Calculated properties

L12 Pd$_3$Ti, -2.4% biaxial strain in the (111) plane by DFT (PBEsol) -> cell volume per atom 14.0 A^3/atom; vs lab value: unstrained Pd3Ti (Pm-3m): volume 13.94 Å³/atom (diffraction)
AlGa$_6$N$_2$As$_5$ [Cm], -1.2% uniaxial strain along [010] by hybrid DFT (HSE06) -> cell volume per atom 18.8 A^3/atom
Ag$_3$AuZn [P1] by DFT (PBEsol) -> cell volume per atom 16.2 A^3/atom
A15 V3Ge [Pm-3n], +1.5% uniaxial strain along [110] by vdW-DF3-opt1 -> cell volume per atom 13.1 A^3/atom; vs lab value: unstrained V3Ge (Pm-3n): volume 13.48 Å³/atom (diffraction)
FeRuLa$_2$Si$_4$ [Amm2] by PET-OMat-S (machine-learned potential) -> cell volume per atom 18.7 A^3/atom
Bi3SbSe2Te4 [Pm], -1% biaxial strain in the (010) plane by r2SCAN+D3(BJ) -> cell volume per atom 32.0 A^3/atom
C₁₂H₈AgN₅O₃ [#5], at a pressure of 1.5 GPa by rVV10 -> cell volume per atom 10.0 A^3/atom; vs lab value: C12H8AgN5O3 (C2) at ambient pressure: volume 11.46 Å³/atom (293 K, diffraction)
PtNi$_4$Ti$_5$ [P4/mmm] by DFT (r2SCAN) -> cell volume per atom 13.7 A^3/atom
RbReF6 [Fm-3m] by SevenNet-0 (machine-learned potential) -> cell volume per atom 26.4 A^3/atom
zinc telluride [P6$_3$mc], started as P63mc (form 1) by DFT (PBEsol) -> cell volume per atom 27.9 A^3/atom; vs lab value: ZnTe (F-43m): volume 28.22 Å³/atom (diffraction)
ZnRu$_4$Sc$_3$ [R$\bar{3}$m] by DFT (PBEsol) -> cell volume per atom 15.2 A^3/atom
Ta5CN4 [R-3m], at 4.5 GPa by MACE-MPA-0 (machine-learned potential) -> cell volume per atom 10.9 A^3/atom
ScSbS [P4/nmm], +1.5% uniaxial strain along [001] by DFT (r2SCAN) -> cell volume per atom 22.1 A^3/atom
NiMg$_2$ [Fm$\bar{3}$m] by DFT (PBEsol) -> cell volume per atom 18.7 A^3/atom; vs lab value: NiMg2 (P6222): volume 17.17 Å³/atom (diffraction)
ScGaN2 [R-3m] by DFT (r2SCAN) -> cell volume per atom 10.4 A^3/atom
Zn$_3$Cd$_2$MgS$_6$ [P3m1], P3m1 order with 7% unlike pairs by DFT (PBEsol) -> cell volume per atom 21.6 A^3/atom
In$_3$AgNiRh [Amm2], +1% biaxial strain in the (001) plane by DFT (r2SCAN) -> cell volume per atom 17.3 A^3/atom
Ca$_2$Sr$_2$Sb$_2$Te [I4/mmm] by PET-OMAD-S (machine-learned potential) -> cell volume per atom 37.6 A^3/atom
Hg$_3$BeS$_4$ [P$\bar{4}$3m] by PET-OMat-S (machine-learned potential) -> cell volume per atom 23.1 A^3/atom
Zr3PtS6Se2 [P3m1], -3% biaxial strain in the (0001) plane by MACE-MPA-0+D3(BJ) (machine-learned potential) -> cell volume per atom 21.0 A^3/atom
Ca$_3$SiO [Imma], -1.5% biaxial strain in the (010) plane by GAM -> cell volume per atom 20.6 A^3/atom; vs lab value: unstrained Ca3SiO (Pnma): volume 20.98 Å³/atom (diffraction)
CoFeSi [P6$_3$/mmc] by DFT (PBEsol) -> cell volume per atom 10.6 A^3/atom
Ba$_4$N$_4$ClF [C2] by SevenNet-l3i5 (machine-learned potential) -> cell volume per atom 24.0 A^3/atom
orthorhombic iron(II) disulfide, -1.2% uniaxial strain along [010] by PET-OMAD-S+D3(BJ) (machine-learned potential) -> cell volume per atom 12.5 A^3/atom; vs lab value: unstrained FeS2 (Pnnm): volume 13.61 Å³/atom (diffraction)
KLaAs [Imm2], at 6 GPa by DFT (PBEsol) -> cell volume per atom 26.5 A^3/atom
VTa$_2$HfO$_8$ [C222], at 6 GPa by DFT (r2SCAN) -> cell volume per atom 12.6 A^3/atom
tantalum [Im$\bar{3}$m] by PET-MAD-S 1.6 (machine-learned potential) -> cell volume per atom 18.1 A^3/atom; vs lab value: volume 18.06 Å³/atom (diffraction)
CrCo2PdN [P4/mmm], +0.8% uniaxial strain along [001] by DFT (PBEsol) -> cell volume per atom 10.7 A^3/atom
Mo$_2$Ru$_2$Si$_3$Ge [P4mm] by BEEF-vdW -> cell volume per atom 13.7 A^3/atom
Sn$_4$HfSe$_{10}$ [P$\bar{3}$m1], +0.75% biaxial strain in the (0001) plane by rev-vdW-DF2 -> cell volume per atom 26.3 A^3/atom
SnLi$_4$SiS$_6$ [P1], +4.5% uniaxial strain along [100] by hybrid DFT (HSE06) -> cell volume per atom 21.2 A^3/atom
Pt$_5$Se$_6$Te$_4$ [P$\bar{3}$m1], +0.75% uniaxial strain along [1-100] by rVV10 -> cell volume per atom 23.6 A^3/atom